Calculated properties

Antimony replacing silicon in Ni2SiO4 (Fd-3m, cubic) (1-in-4 replacement) was studied in PBEsol, where its substitution energy equals 4.94 eV.
Ge2SSe (Pmc21) was studied in rev-vdW-DF2, where its computed lowest direct bandgap equals 0.894 eV. Experiment gives Ge2SSe (alloy, Pnma) a smallest direct gap of 1.38 eV (polarised absorption and photoreflectance).
A neutral vacant tellurium site in Al2TeSe (R3m, rhombohedral) (28-atom supercell, referenced to the pure elements) was studied in PBE+D3 (remark: doubtful: it includes the strain energy of another functional's geometry), where its defect formation enthalpy ΔH_f equals 1.72 eV.
Within PBEsol+D3(BJ), a nanosheet of tetradymite-type Sb2SeTe2 (R-3m, rhombohedral) (1 ML) is found to have a valence band maximum below the vacuum level of 4.96 eV.
Within HSE06, gallium replacing germanium in α-quartz GeO2 (Ga doping level: 16.7%) is found to have a net spin magnetization integrated over the cell of 1 Bohr magnetons.
a (100)-oriented MnCoSi surface (Pnma, orthorhombic) (slab thickness = 8.4 Å) was studied in LDA (remark: doubtful: it includes the strain energy of another functional's geometry), where its surface energy γ equals 2.83 J/m².
A sheet of gamma-GaSe (R3m) (2 layers) was studied in PET-OMAD-S+D3(BJ) (machine-learned potential), where its cleaving energy equals 0.49 J/m².
The (001) surface of rock-salt ScN (Fm-3m) (6.7 Å film) was studied in PW91, where its valence band maximum below the vacuum level equals 3.49 eV.
Within PET-OMat-S (machine-learned potential), Sn4S5Te3 (R3m, rhombohedral) is found to have a G_H of 16.24 GPa, a Young's modulus E in the Hill approximation of 41.99 GPa, a c11 of 57.76 GPa, a c12 of 28.01 GPa, a c13 of 19.31 GPa and a c33 of 55.78 GPa.
Within PBEsol, Al2GaP3O12 (C2, monoclinic) (remark: doubtful: it includes the strain energy of another functional's geometry) is found to have a ΔH_f of -2.44 eV per atom.
Within revPBE+D3(BJ), a neutral vacant zinc site in NaZnAs (P4/nmm, tetragonal) (24-atom supercell, referenced to the pure elements) (remark: doubtful: it includes the strain energy of another functional's geometry) is found to have a defect formation enthalpy ΔH_f of 1.50 eV.
Within HSE06@PBE, a (001)-oriented tetragonal rutile SnO2 surface (slab thickness = 8.0 Å) is found to have a computed band gap of 2.21 eV. Experimentally, SnO2 (P42/mnm) has a band gap of 3.7 eV (n-type).
Within CHGNet 0.3.0 (machine-learned potential), Ba2TiSnO6 (Fm-3m, cubic) is found to have a mean atomic volume of 13.9 Å³/atom.
Within PBEsol, Au2Cu2InSn3 (P3m1, trigonal) is found to have a computed band gap of 0.00 eV.
Within r²SCAN, a thin film exposing the (001) face of NiFe (roughly 8 Å in thickness, a {311} face of the cubic parent, outermost iron substituted with manganese) is found to have a workfunction of 3.89 eV.
Within PBEsol, oxygen replacing nitrogen in In3NPAs (P3m1, trigonal) (O doping level: 11.1%) is found to have a DOS near E_F (about ±0.4 eV) of 0.109 states/eV per atom.
A substitutional gallium impurity (site 2 of 2) in 4H-Ge (P63/mmc, hexagonal) (3.12% Ga-doped, under -3% (0001) epitaxial strain) was studied in GFN1-xTB (tight binding), where its computed occupied-unoccupied gap equals 0.000 eV.
Within PBE+D3(BJ), HfZrO4 (C2/m, monoclinic) is found to have an electron band mass of 1.17 m_e.
Within PBEsol, WMoN (I41md) is found to have an a of 4.236 Å and a cell length c of 7.931 Å.
Within r²SCAN, the (110) surface of TiO2(B) (C2/m) (7.2 Å film) is found to have a surface energy γ of 0.73 J/m². Experimentally, TiO2 (rutile, P42/mnm) has a mean surface energy of 2.2 J/m² (calorimetry).
Within PBEsol, NbMo2 (Fmmm) (remark: without LO-TO splitting) is found to have a maximum zone-center phonon frequency (no LO-TO splitting) of 240 1/cm.
The (100) surface of RuPdNiSi6 (I4mm) (5.9 Å film) was studied in PBEsol, where its computed band gap equals 0.00 eV.
a (11-20)-oriented wurtzite GaSb surface (slab thickness = 10.8 Å) was studied in PBEsol+D3, where its valence band maximum below the vacuum level equals 4.63 eV. Experiment gives GaSb (F-43m) an ionisation energy of 4.91 eV.
Within PBE+D3(BJ), a nanosheet of MgSn5O6 (Pm, monoclinic) (1 ML) is found to have an average nearest-neighbor distance of 2.150 Å, a thickness d from the bottommost to the topmost atom of 2.557 Å, an a of 3.725 Å and a cell parameter along the b axis of 11.82 Å.
Within LDA, a (100)-oriented GaAlP2 surface (P-4m2, tetragonal) (slab thickness = 17.3 Å) is found to have a valence band maximum below the vacuum level of 5.63 eV.
Within PET-OMat-S (machine-learned potential), AgCuBr2 (R3m, rhombohedral) is found to have a bulk modulus B_0 of 34 GPa.
Al substituting for Sn (12-fold site) in Ca3Rh4Sn13 (Pm-3n) (1 in 26) was studied in TPSS, where its DOS near E_F (about ±0.4 eV) equals 0.397 states/eV per atom.
ScBSe3 (I-4m2, tetragonal) ((001) biaxial strain ε_∥ = -1.5%, ordered-cell indexing) was studied in rVV10, where its DOS near E_F (about ±0.4 eV) equals 0.238 states/eV per atom.
Within PBEsol, a (100)-oriented TiVSi2 surface (Immm, orthorhombic) (slab thickness = 6.8 Å) is found to have a workfunction of 4.08 eV.
Within PBEsol, a thin film exposing the (111) face of Ni3Fe (approximately 8 Å thick) is found to have a workfunction of 5.15 eV.
a (001)-oriented GeSiO4 surface (P21, monoclinic) (slab thickness = 21.1 Å) was studied in PBEsol, where its average nearest-neighbor distance equals 1.666 Å, its distance between the top and bottom atomic planes of the slab equals 20.67 Å and its smallest interatomic separation equals 1.630 Å.
a (001)-oriented B1 SnC surface (slab thickness = 9.5 Å) was studied in PBE (remark: doubtful: it includes the strain energy of another functional's geometry), where its surface energy γ equals 0.51 J/m².